- WCrAl10 (space group P312): r2SCAN calculated band gap 0.00 eV
- rhombohedral Bi, +1.5% biaxial strain in the (0001) plane: PBEsol (remark: without LO-TO splitting) highest-frequency Γ mode without LO–TO splitting 95 cm⁻¹; vs observed: unstrained Bi (rhombohedral (A7), R-3m): highest zone-centre phonon = 98 cm⁻¹ (Raman)
- Ca1 Mg1 Mn1 O4 (space group Fmm2): SevenNet-0 (machine-learned potential) mean atomic volume 11.4 A^3/atom
- Ca5V4NiO15 (space group P-3m1): PBE+U cell parameter a 5.422 Å, lattice parameter c 11.39 Å
- Cu2 Se1 (space group Pn-3m): HSE06 calculated band gap 2.52 eV; vs observed: Cu2 Se1 (phase not stated): band gap = 1.2 eV (possibly direct)
- zinc-blende WN: PBE (remark: doubtful: it includes the strain energy of another functional's geometry) E − E(WC-type) 281.8 meV per atom
- Ag1 Li1 Nb2 O6 (space group R32): PBE (remark: doubtful: it includes the strain energy of another functional's geometry) enthalpy of formation -2.17 eV/atom
- wurtzite AlAs (space group P63mc), +3% biaxial strain in the (0001) plane: r2SCAN ΔE vs. the undeformed cell 21.33 meV per atom, average in-plane stress (tensile positive) 4.786 GPa
- Ti3Co3Si2Ge (space group P-6), +2% biaxial strain in the (0001) plane, other dimensions held: CHGNet 0.3.0 (machine-learned potential) ΔE vs. the undeformed cell 10.36 meV per atom, average in-plane stress (tensile positive) 5.931 GPa
- Br1 Y1 (space group P-3m1): vdW-DF-cx mean atomic volume 29.5 A^3/atom
- S2 W1, sheet: HSE06 electron affinity 3.58 eV
- Ga1 N2 Sc1 (space group P3m1): r2SCAN lowest q = 0 optical phonon frequency ν_opt (minus sign if imaginary) 150.6 cm⁻¹
- Pb2 S1 Se1 (space group R-3m): PBEsol (remark: without LO-TO splitting) highest-frequency Γ mode without LO–TO splitting 189 cm⁻¹
- O6 Ru1 Sr2 Ti1 (space group I4/m), +2.4% biaxial strain in the (001) plane: PBE out-of-plane strain ε⊥ for the (001) orientation -1.551 %
- Ni1 Pt1 Si4 Ti2 (space group Pm), -0.8% biaxial strain in the (001) plane: PBE longest center-to-vertex distance in the Si coordination polyhedron 2.915 Å, out-of-plane strain ε⊥ for the (001) orientation 0.852 %
- Co1 Mo1 W2 (space group Fm-3m), +0.8% uniaxial strain along [111]: PBEsol cell parameter a 6.130 Å, ρ 15.07 g cm⁻³, mean NN distance 2.648 Å, minimum distance from Mo to its nearest neighbors 2.649 Å, longest center-to-vertex distance in the Mo coordination polyhedron 2.670 Å, average Poisson strain -0.236 %
- Al2 As1 P1 (space group R3m), +3.6% shear strain between [0001] and [1-100]: HSE06@PBE calculated direct gap Eg,dir 2.760 eV
- Al3 As3 Ga2 P2 (space group Cm): PBE mean atomic volume 22.5 A^3/atom
- BaWGe (space group P4/nmm): PBE electronic DOS in a window of about ±0.2 eV centered on the Fermi energy 0.436 states/eV per atom
- Nb1 Re1 S4, sheet: PW91 calculated band gap 1.23 eV
- Ta2O5 (space group Pmmn): r2SCAN Hill-averaged shear modulus GH 63.97 GPa, E_VRH 174.6 GPa, νH 0.365, polycrystalline longitudinal sound velocity 6.296 km/s, polycrystalline shear wave velocity 2.903 km/s; vs observed: Ta2O5 (amorphous): Young's modulus = 140 GPa (film); Ta2O5 (phase not stated): shear modulus = 58 GPa (effective C44 of textured sputtered film, surface acoustic waves), Poisson's ratio = 0.23 (deposited film), longitudinal speed of sound = 4.8 km/s (textured sputtered film, surface acoustic waves), transverse speed of sound = 2.6 km/s (textured polycrystalline sputtered film)
- As3 Ga4 N1 (space group P-43m): CHGNet 0.3.0 (machine-learned potential) Vickers hardness HV from an empirical formula 1.532 GPa, polycrystalline longitudinal sound velocity 3.244 km/s, polycrystalline shear wave velocity 1.393 km/s, Debye characteristic temperature from elastic data 171.1 K
- Br2 Co1 O2 Ti1, sheet, +2% uniaxial strain in its plane, at right angles to a shortest lattice vector: LDA electronic DOS in a window of about ±0.2 eV centered on the Fermi energy 0.643 states/eV per atom, degree of spin polarisation around EF -84.35 %, largest atomic spin magnetic moment 2.380 Bohr magnetons
- Ir3 Mg1 N1 (space group Pm-3m): PET-OMat-S (machine-learned potential) mean atomic volume 13.8 A^3/atom